DFT results

RbKNa4H6 [C2/m, no. 12] / DFT (LDA) / direction-averaged hole mass m_h (harmonic mean) 1.272 m0 / polycrystalline shear modulus in the Voigt-Reuss-Hill approximation 14.21 GPa / Hill-averaged Young's modulus 34.58 GPa / maximum phonon frequency at Γ (simulation cell) 964.7 cm-1 / enthalpy of mixing ΔH_mix from the Immm end members KNa2H3 and RbNa2H3 1.647 meV per atom / VRH Poisson's ratio 0.216
SnCl2 (stannous chloride) [C2/m, no. 12], +1.2% biaxial strain in the (100) plane / DFT (LDA) / lowest optical phonon frequency at Γ (imaginary shown as negative) 37.23 cm-1
TaNbPt2Pd8 [C2/m, no. 12] / CHGNet 0.3.0 (machine-learned potential) / lowest optical phonon frequency at Γ (imaginary shown as negative) 24.08 cm-1
Cs3AuSeS [R3c, no. 161] / DFT (LDA) / calculated VBM–CBM gap 1.8 eV
GaInAsSb [P3m1], +1.5% biaxial strain in the (11-20) plane / DFT (LDA) / energy relative to the unstrained structure 4.498 meV per atom / direction-averaged in-plane stress σ_ip (positive for tension) 1.681 GPa
Sr3ZnCuO5 [Imm2, no. 44] / vdW-DF2 (remark: doubtful: the cell and its end members may not have kept one structure) / enthalpy of mixing ΔH_mix from the Immm end members Sr3Cu2O5 and Sr3Zn2O5 -8.709 meV per atom
BaSiTe3 [C2/m, no. 12] / DFT (PBEsol) / lowest optical phonon frequency at Γ (imaginary shown as negative) 26.23 cm-1
Zr5V [C2/m, no. 12] / DFT (PBEsol) / density of electronic states g(E) within roughly 0.2 eV on either side of the Fermi level 1.495 states/eV per atom / polycrystalline shear modulus in the Voigt-Reuss-Hill approximation 27.16 GPa / Hill-averaged Young's modulus 74.71 GPa / VRH Poisson's ratio 0.375 / polycrystalline P-wave velocity 4.462 km s⁻¹ / polycrystalline transverse sound velocity 1.993 km s⁻¹
AgIrS2 [R3m] / r2SCAN+D3(BJ)-ATM / direction-averaged hole mass m_h (harmonic mean) 0.942 m0
LiAlTe2O8 [C2/m, no. 12] / r2SCAN+D3(BJ) / mean atomic volume 12 Å³/atom
TiGeSi2O8 [Immm, no. 71] / DFT (PBEsol) / bulk modulus 258 GPa
SnGe7 [P-4m2, no. 115] / DFT (r2SCAN) / unit cell dimension a 4.093 angstrom / unit-cell parameter c 11.61 angstrom / mass density 5.357 g/cc / average distance from each atom to its closest neighbor 2.493 angstrom
PtTe [R-3m, no. 166], -2.4% uniaxial strain along [1-100] / r2SCAN+D3(BJ) / unit cell dimension a 3.897 angstrom / unit-cell parameter c 20.35 angstrom / mass density 11.80 g/cc / average distance from each atom to its closest neighbor 2.591 angstrom / shortest Pt–neighbor distance in the first coordination shell 2.591 angstrom / longest Pt–X distance (X = first-shell neighbor) 2.724 angstrom [observed: unstrained PtTe (R-3m): a = 3.958, c = 19.819 Å (295 K, powder X-ray diffraction)]
Li4ZnN2 [R-3m, no. 166] / SevenNet-0 (machine-learned potential) / lowest optical phonon frequency at Γ (imaginary shown as negative) 188.6 cm-1
B5P3Sb2 [R3m, no. 160] / DFT (PBEsol) / C44 101.8 GPa / VRH Poisson's ratio 0.182 / H_V (empirical estimate) 16.36 GPa / polycrystalline P-wave velocity 7.757 km s⁻¹ / polycrystalline transverse sound velocity 4.834 km s⁻¹ / Debye temperature (elastic) 658.2 K
Cs2CaS2 [Ibam, no. 72] / PET-OMat-S (machine-learned potential) / maximum phonon frequency at Γ (simulation cell) 291.5 cm-1